First-principles data

formula	symmetry	case	theory	remark	result	experiment
(11$\bar{2}$0)-oriented rhombohedral In$_2$PSb surface	R3m	t$_{film}$ = 8.8 Å	r²SCAN	-	computed smallest direct gap 1.241 eV	-
NbWO4	Cmmm	(100) surface, 10.4 Å film	LDA	-	workfunction 4.79 eV	-
rhombohedral Cl$_2$CsO$_6$Rb	R3m	-	PBE	-	electron effective mass m* 1.71 m₀	-
monoclinic Li$_2$O$_5$Si$_2$	P2	B-for-Si substitution, 1 in every 8 substituted	HSE06@PBE	-	computed largest gap near E$_F$ 5.108 eV; computed HOMO-LUMO energy gap ΔE$_{HL}$ 1.873 eV; total spin magnetic moment of the cell 1 μB; maximum local spin moment 0.333 μB	-
CoNiSi$_2$	-	thin film exposing the (010) face, roughly 12 angstroms thick, using the ordered phase's crystallographic axes, outermost cobalt atoms replaced by platinum	PBE	-	workfunction 4.60 eV	-
PtPdSi2	Pm	-	AM05	doubtful: it includes the strain energy of another functional's geometry	E$_{form}$ -0.70 eV per atom	-
rhombohedral AlN$_5$Sc$_2$Y$_2$	R3m	Hf-for-Y substitution (site 1 of 2), 1 in every 6 substituted	PBEsol	doubtful	energy of substitution -1.16 eV	-
Rb2K2AlGa3H16	Fmmm	-	PBEsol	-	crystallographic density D$_x$ 2.873 g/cm3; average nearest-neighbor distance 1.907 Å; a 10.45 Å; unit-cell edge length b 10.46 Å; c-axis length 10.60 Å; mean Al–neighbor distance (6 nearest neighbors) 1.767 Å	-
triclinic GeMoSi$_5$W$_2$	P1	-	PBE	-	ΔH$_{mix}$ relative to W$_2$MoSi$_6$ (C222) and W$_2$MoGe$_6$ (C222) 18.40 meV/atom	-
hexagonal Co$_3$Rh	P$\bar{6}$m2	-	PBE	-	D(E) averaged from about 0.4 eV below to about 0.4 eV above E$_F$ 1.117 states/eV per atom; spin polarization near E$_F$ -36.96 %; maximum local spin moment 1.789 μB	-
B2 CoTi	Pm-3m	(110) surface, 12.7 Å film	MEAM (force field)	-	specific surface energy 2.76 J/m^2	-
trigonal Mo$_2$N$_6$Ta$_3$W	P3	-	PBEsol	-	E$_{form}$ -0.89 eV per atom	-
(100)-oriented orthorhombic O$_4$TaV surface	Cmmm	t$_{film}$ = 9.9 Å	LDA	-	magnetic moment per atom 0.29 μB per atom	-
tetragonal NTaV	P4/nmm	neutral missing Ta atom, 24-atom host supercell	r²SCAN	-	D(E) averaged from about 0.4 eV below to about 0.4 eV above E$_F$ 0.496 states/eV per atom	-
Sb$_2$Se$_3$	-	I-for-Se substitution (site 1 of 3) in a sheet, 16.7% I-doped	HSE06	doubtful	computed largest gap near E$_F$ 0.535 eV	-
trigonal MgO$_4$Zn$_3$	P3m1	Ga-for-Zn substitution (site 5 of 6), 1 in every 18 substituted	PBEsol	-	energy of substitution -0.28 eV	-
monoclinic Sb$_4$Se$_3$Te$_3$	C2/m	two-dimensional crystal, 2 ML	HSE06	-	CBM depth below vacuum 4.53 eV	-
rhombohedral Al$_5$As$_4$P	R3m	-	r²SCAN	-	orientationally averaged effective hole mass (harmonic average) 0.286 m₀	-
(11$\bar{2}$0)-oriented rhombohedral CSi$_3$ surface	R3m	t$_{film}$ = 10.2 Å	r²SCAN	-	D(E) averaged from about 0.2 eV below to about 0.2 eV above E$_F$ 0.210 states/eV per atom	-
(010)-oriented monoclinic GeSeSnTe surface	Cm	t$_{film}$ = 4.2 Å	PBE	-	IP 4.49 eV	-
YSn3	Pm-3m	(111) surface, 10.6 Å film	CHGNet 0.3.0 (machine-learned potential)	-	specific surface energy 0.33 J/m^2	-
tetragonal CuTh$_2$	I4/mcm	-	r²SCAN+D3(BJ)	-	D(E) averaged from about 0.2 eV below to about 0.2 eV above E$_F$ 1.047 states/eV per atom	-
cubic Ag$_3$AuMg$_4$	Im$\bar{3}$m	-	EAM (force field)	-	mean atomic volume 19.5 Å3/atom	-
Ca2ZnGeSi2	Pmm2	-	PW91	-	D(E) averaged from about 0.4 eV below to about 0.4 eV above E$_F$ 0.334 states/eV per atom	-
monoclinic Ge$_2$Sb$_4$Se$_3$Te$_5$	Cm	two-dimensional crystal, layer count 1	r²SCAN+rVV10	doubtful	CBM depth below vacuum 5.18 eV	-
Cd2AsI	P3m1	-	LDA	without LO-TO splitting	ω$_{max}$(Γ) 219 cm-1	-
(110)-oriented tetragonal C$_2$HfZr surface	P4/mmm	t$_{film}$ = 9.4 Å	SCAN	-	workfunction 4.09 eV	-
Sb	-	thin film exposing the (10$\bar{1}$1) face, thickness of about 11 Å, with substitution of the outermost Sb by Sn	PBEsol	doubtful: the cells may differ in a second way, such as a distortion that only some of them made, so their differences needn't come from the stated change	workfunction 4.19 eV	-
monoclinic MgO$_3$Ti	C2/m	-	PBE	-	mean atomic volume 11.4 Å3/atom	MgO3Ti (R-3): volume = 10.25 Å³/atom (diffraction)
(010)-oriented monoclinic IrPd$_2$Rh surface	C2/m	t$_{film}$ = 5.4 Å	PET-OMAD-S (machine-learned potential)	-	specific surface energy 2.37 J/m^2	-
BiI3	P-31m	sheet, 1 layer	HSE06	-	IP 7.09 eV	BiI3 (R-3): ionisation energy = 6 eV (film, ultraviolet photoelectron spectroscopy)
(100)-oriented tetragonal CsRbSe surface	P4/nmm	t$_{film}$ = 11.5 Å	PBEsol	-	CBM depth below vacuum 1.61 eV	-